Computed values

compound  space group  method  V/N [Å³/atom]  observed
Sr₄CoO₅  #11  r2SCAN+U  16  -
MgW₂O₆  #136  r2SCAN meta-GGA  11  -
SbBrCl4  P1  r2SCAN+D4  33  -
IrSiS  #14  r2SCAN+rVV10  16  -
orthorhombic YNiO₃  -  DFT (PBE)  11  -
CrF₃  #167  HSE06 hybrid DFT  12  -
Ti₂HO  #164  r2SCAN meta-GGA  9  -
Rb₅InPb₈  #166  r2SCAN+rVV10  39  -
KMg(CO₃)(HCO₃)·H₂O  #1  r2SCAN meta-GGA  10  -
BiMnO₃  #14  r2SCAN+U  12  -
CuAlI₄  #82  DFT (PBE)  41  -
SrEuNb₂O₆  #65  r2SCAN meta-GGA  13  -
CsPbInSe₃  #63  r2SCAN+rVV10  34  -
SrIn4  Pnnm  r2SCAN meta-GGA  34  -
CsNaCo₄As₄  #38  r2SCAN meta-GGA  20  -
alpha-Ta₂C  #164  DFT (PBE)  14  volume 13.77 Å³/atom (293 K, diffraction)